First-principles data

When Al2NP (R3m) (+1.6% biaxial strain in the (10-10) plane) is calculated with AK13, the calculated smallest direct gap is 0.418 eV.

When Mg1 Pb4 S1 Se4 (No. 87) (under 6 GPa) is calculated with BEEF-vdW, the calculated smallest direct gap is 1.028 eV.

We ran DFT-HSE06 on Hf1 Se2 Te2 Zr1 (No. 164) (remark: doubtful) and found that its calculated smallest direct gap is 1.062 eV.

When Ge1 P8 Sn3 Sr8 (No. 1) is calculated with r2SCANh, the calculated smallest direct gap is 1.265 eV.

We ran DFT-HSE06 on O3 Pb1 Pt1 (No. 63) (in the BaPtO₃ lattice) and found that its calculated smallest direct gap is 1.587 eV.

We ran LDA (VWN) on Cl6 In2 Zr1 (No. 162) and found that its calculated smallest direct gap is 2.184 eV.

When C2H2N2S2 (Pbca) (at 3 GPa) is calculated with HISS (remark: doubtful: the cells may differ in a second way, such as a distortion that only some of them made, so their differences needn't come from the stated change), the calculated smallest direct gap is 4.136 eV.

We ran HSE03 on carbon bisulfide (CS₂) (No. 136) (under 2 GPa) and found that its calculated smallest direct gap is 3.288 eV.

When Cd6 Se5 Te3 Zn2 (No. 156) (strained +1.5% in shear between [0001] and [1-100]) is calculated with DFT-PBEsol (remark: doubtful: the gap is so narrow that the bands may be crossed or inverted), the calculated smallest direct gap is 0.020 eV.

When C₁₂H₄Br₄O₂ (No. 14) (under 2 GPa) is calculated with HSE06+D3(BJ), the calculated smallest direct gap is 1.630 eV.

We ran Hartree-Fock on Ba1 Cu1 P1 S4 (No. 82) (under biaxial strain of +4.5% in the (001) plane) and found that its calculated smallest direct gap is 10.33 eV.

When O1 Si1 Sr3 (No. 74) (under biaxial strain of -0.5% in the (100) plane) is calculated with rVV10 (remark: doubtful: the gap is so narrow that the bands may be crossed or inverted), the calculated smallest direct gap is 0.088 eV. Experimentally, O1 Si1 Sr3 (Pnma) has an optical gap of 0.84 eV (from a Tauc plot for a direct gap, at room temperature, by diffuse reflectance, on a pressed powder).

We ran DFT-HSE06 on Ge1 Si5 (No. 155) and found that its calculated smallest direct gap is 1.521 eV.

We ran HISS on C2 N2 O6 S2 (No. 15) and found that its calculated smallest direct gap is 6.098 eV.

When Ca3Al3Si2TaO14 (P321) is calculated with r2SCAN-L, the calculated smallest direct gap is 4.922 eV.

When La1 Lu1 Se3 (No. 62) is calculated with sX-LDA, the calculated smallest direct gap is 2.660 eV.

When LHO (La₂Hf₂O₇) (No. 12) is calculated with DFT-HSE06, the calculated smallest direct gap is 5.816 eV.

When C₁₀H₂₄Cu₂N₄O₈ (No. 2) (under 4 GPa) is calculated with TPSS (remark: not the ground state), the calculated smallest direct gap is 0.379 eV.

When Al2 In1 N4 Sc1 (No. 156) (-1% [0001] uniaxial strain) is calculated with PBE0, the calculated smallest direct gap is 3.643 eV.

When chalcopyrite copper aluminium ditelluride (under biaxial strain of -3% in the (001) plane) is calculated with DFT-r2SCAN, the calculated smallest direct gap is 1.748 eV. As measured, unstrained CuAlTe2 (I-42d) has a band gap of 2.06 eV.

When Hg4 Mg1 Te8 Zn3 (No. 156) is calculated with GW (G₀W₀@r2SCAN), the calculated smallest direct gap is 0.880 eV.

We ran DFT (LDA) on Ge2 Si3 (No. 74) (under biaxial strain of +2% in the (010) plane) and found that its calculated smallest direct gap is 0.316 eV.

We ran PBE0 on As1 Ca4 Cs4 P1 Sb2 (No. 39) (under 1.5 GPa) and found that its calculated smallest direct gap is 3.157 eV.

When rutile tin(IV) oxide (strained +0.75% in shear between [110] and [001]) is calculated with DFT-r2SCAN (remark: doubtful: two programs disagree under PBEsol), the calculated smallest direct gap is 1.732 eV. When unstrained SnO2 (rutile, P42/mnm) is measured, the band gap is 3.5 eV.

When strontium tungsten oxide (SrWO₄) (No. 141) (in the BaWO₄ lattice) is calculated with GW (G₀W₀@r2SCAN), the calculated smallest direct gap is 7.054 eV.

We ran OFR2 on cubic strontium titanium trioxide and found that its calculated smallest direct gap is 2.330 eV. When it is measured, the smallest direct gap is 3.77 eV (cubic perovskite, single crystal, 300 K, spectroscopic ellipsometry).

We ran DFT-HSE06 on Ba4SiCl4 (C2/m) and found that its calculated smallest direct gap is 0.789 eV.

We ran DFT-HSE06 on Hg3 N4 W1 (No. 121) (+1% [001] uniaxial strain) and found that its calculated smallest direct gap is 1.525 eV.

We ran PBEsol0 on Na2AgF3 (P-3m1) and found that its calculated smallest direct gap is 4.604 eV.

We ran PBE0 on Ge1 S2 Sc2 Te2 (No. 44) (+1.5% [010] uniaxial strain) and found that its calculated smallest direct gap is 1.351 eV.

We ran PBEsol+D3 on C₆H₆BrN (No. 11) (under 3 GPa) and found that its calculated smallest direct gap is 3.585 eV.

We ran GW (G₀W₀@PBEsol) on O1 Sr2 Te1 (No. 129) (under 2 GPa) and found that its calculated smallest direct gap is 3.060 eV and its median energy of the optical transitions is 6.960 eV.